{"compound": "A15 Nb3Sb", "method": "WC", "remark": "doubtful", "density of states within about 0.2 eV of the Fermi level [states/eV per atom]": 0.472}
{"compound": "HfPd2Ga", "space_group": "Fm-3m", "method": "PET-OMAD-S (machine-learned potential)", "shear modulus (Hill average) [GPa]": 14.94, "Young's modulus (Hill average) [GPa]": 43.45, "elastic constant C11 [GPa]": 168.9, "elastic constant C12 [GPa]": 153.1, "elastic constant C44 [GPa]": 22.84, "Poisson's ratio (Hill average)": 0.454}
{"compound": "SnNiZr half-Heusler", "method": "DFT (PBEsol)", "density [g/cm³]": 7.978, "mean distance to the nearest neighbour [Å]": 2.628, "lattice constant a [Å]": 6.070, "mean distance from the Zr site to its 4 nearest neighbours [Å]": 2.628, "measured": "density 7.81 g/cm³ (MgAgAs type, X-ray density, X-ray powder diffraction), a = 6.109 Å (neutron powder diffraction)"}
{"compound": "bcc Nb", "method": "PET-OMAD-S (machine-learned potential)", "volume [Å³ per atom]": 17.5, "measured": "volume 17.98 Å³/atom (diffraction)"}
{"compound": "AlB2-type ScB2", "space_group": "P6/mmm", "system": "+1.5% shear strain between [11-20] and [0001]", "method": "DFT (PBEsol)", "calculated band gap [eV]": 0.00, "measured": "unstrained ScB2 (P6/mmm): band gap 0 eV (a metal, no gap)"}
{"compound": "cubic AlRu2Mo", "space_group": "Fm-3m, #225", "method": "DFT-LDA", "lowest optical phonon at the zone centre (negative if imaginary) [cm⁻¹]": 161.0}
{"compound": "tetragonal Al2InN3", "space_group": "I-4m2, #119", "method": "DFT (PBEsol)", "volume [Å³ per atom]": 12.0}
{"compound": "hexagonal graphite (C)", "system": "biaxially strained by +1.5% in the (0001) plane", "method": "rev-vdW-DF2", "bulk modulus [GPa]": 138, "measured": "unstrained C (graphite, P63/mmc): bulk modulus 34 GPa (crystalline graphite)"}
{"compound": "rock-salt MgO", "system": "4.5 GPa", "method": "r2SCAN+D4", "hole mass (harmonic mean over directions) [m_e]": 0.898}
{"compound": "hexagonal AuLaGe", "space_group": "P6_3mc, #186", "system": "biaxially strained by -0.75% in the (0001) plane", "method": "DFT (PBEsol)", "volume [Å³ per atom]": 22.9, "measured": "unstrained AuLaGe (P63mc): volume 23.45 Å³/atom (diffraction)"}
{"compound": "niccolite (NiAs)", "method": "WC", "remark": "doubtful", "mean Fermi velocity [10⁵ m/s]": 5.396}
{"compound": "tetragonal Ta2Si", "space_group": "I4/mcm, #140", "system": "biaxially strained by +2% in the (110) plane", "method": "PET-OMAD-S (machine-learned potential)", "volume [Å³ per atom]": 16.2}
{"compound": "trigonal InAg", "space_group": "P-3m1, #164", "method": "DFT (PBEsol)", "remark": "without LO-TO splitting", "highest zone-center phonon [cm⁻¹]": 161}
{"compound": "cassiterite (SnO2)", "system": "8 GPa", "method": "DFT (PBEsol)", "shear modulus (Hill average) [GPa]": 66.78, "Young's modulus (Hill average) [GPa]": 182.7, "elastic constant C11 [GPa]": 244.7, "elastic constant C12 [GPa]": 230.1, "elastic constant C13 [GPa]": 177.7, "measured": "SnO2 (P42/mnm) at ambient pressure: shear modulus 101 GPa (single crystal, Voigt-Reuss-Hill average of ultrasonic elastic constants), Young's modulus 263 GPa (298 K), C11 262 GPa (single crystal, ultrasonic pulse superposition), C13 155.5 GPa (single crystal); SnO2 (cassiterite (rutile structure), P42/mnm) at ambient pressure: C12 177.2 GPa (298 K)"}
{"compound": "hcp Hf", "space_group": "P6_3/mmc, #194", "method": "DFT (PBEsol)", "density of states within about 0.2 eV of the Fermi level [states/eV per atom]": 0.794, "shear modulus (Hill average) [GPa]": 55.61, "Young's modulus (Hill average) [GPa]": 143.7, "elastic constant C11 [GPa]": 189.4, "elastic constant C12 [GPa]": 76.51, "elastic constant C13 [GPa]": 74.27, "measured": "shear modulus 54.7 GPa (298 K, ultrasonic interferometry), Young's modulus 137.9 GPa, C11 188.1 GPa (hexagonal, single crystal, 298 K), C12 77.2 GPa (single crystal, 300 K), C13 66 GPa (experimental value quoted from Landolt-Börnstein)"}
{"compound": "Cd2TeSe", "space_group": "Cm", "method": "DFT (PBEsol)", "bulk modulus [GPa]": 46}